Simulation summary

Experiment gives Si3N4 (amorphous) an electron mass of 0.5 m_e (film, approximate value). Within PBEsol, γ-Si3N4 (Fd-3m) (+1.5% biaxial strain in the (001) plane, other dimensions held) is found to have a CBM effective mass of 0.38 m0.
Fe2CoNi2 (R-3m) (biaxially strained by +0.75% in the (0001) plane) was studied in MEAM (force field), where its strain energy Es equals 1.329 meV atom⁻¹ and its avg. in-plane stress (+ = tension) equals 2.471 GPa.
InBP2 (R3m) (pressure: 4.5 GPa) was studied in PBEsol, where its lattice constant a equals 3.536 Å, its unit-cell edge length c equals 18.74 Å, its density ρ equals 4.604 g/cm^3, its average distance from each atom to its closest neighbor equals 2.092 Å, its min. B–1NN distance equals 1.918 Å and its longest center-to-vertex distance in the B coordination polyhedron equals 2.119 Å.
MnAl2Te4 (I-42m) ([001]–[100] shear strain: +1.8%) was studied in PBEsol, where its calculated band gap equals 0.78 eV.
Within LDA, Sc3InN4 (Pm-3m) (pressure: 5 GPa) is found to have a mean atomic volume of 11.0 Å³/atom.
Bi2FeAlO6 (C2/m) was studied in PET-OMat-S (machine-learned potential) (remark: without LO-TO splitting), where its highest-frequency Γ mode without LO–TO splitting equals 691 cm⁻¹.
Measurements on Al (Fm-3m) find a Poisson's ratio of 0.34, a longitudinal speed of sound of 6.42 km/s (polycrystal, 295 K) and a transverse speed of sound of 3.12 km/s (298 K, isotropic medium value). Measurements on Al (fcc, Fm-3m) find a Debye temperature of 428 K. dhcp aluminum was studied in EAM (force field), where its stiffness matrix element C44 equals 20.48 GPa, its Poisson's ratio (Voigt–Reuss–Hill average) equals 0.343, its polycrystalline longitudinal sound velocity equals 6.275 km/s, its polycrystalline transverse sound velocity equals 3.064 km/s and its Debye temperature from elastic constants equals 400.8 K.
Within EAM (force field), CoPtPdNi (Pmmm) is found to have a bulk modulus B of 209 GPa.
FeSbO4 (iron(III) antimonate) (F222) ((100) plane strained biaxially by +2.4%, remaining dimensions unchanged) was studied in r2SCAN+rVV10, where its net spin moment equals 0.00 μ_B/atom.
Within HSE06, HfZrTi2O8 (C222) is found to have a calculated minimum direct energy gap of 3.747 eV.
Within r2SCAN+rVV10, SnGe2SiO8 (C2/m) (+1% uniaxial strain along [001]) is found to have a directional harmonic mean hole mass ⟨1/mh*⟩⁻¹ of 1.396 m0.
Within PET-OMAD-S (machine-learned potential), WMoGe2Si2 (Cm) (+2.4% biaxial strain in the (010) plane, other dimensions held) is found to have a strain energy Es of 22.83 meV atom⁻¹ and an avg. in-plane stress (+ = tension) of 10.17 GPa.
Ca2FeSbO6 (P21/m) was studied in PBE (remark: not the ground state; doubtful), where its density of states within about 0.4 eV of the Fermi energy equals 0.190 states/eV per atom and its spin polarization ratio near the Fermi energy equals -46.10 %.
Within GFN1-xTB (tight binding), Ga2Al3P3As2 (R3m) (biaxially strained by -1.5% in the (0001) plane) is found to have a strain energy Es of 4.616 meV atom⁻¹ and an avg. in-plane stress (+ = tension) of -2.300 GPa.
Within PBEsol, Ba2Zn3As2O2 (I4/mmm) is found to have a minimum optical phonon frequency ω_min at the Γ point (imaginary modes negative) of 52.99 cm⁻¹.
Sr2H3I (P-3m1) (-2% uniaxial deformation along [1-100]) was studied in r2SCAN, where its CBM effective mass equals 0.56 m0.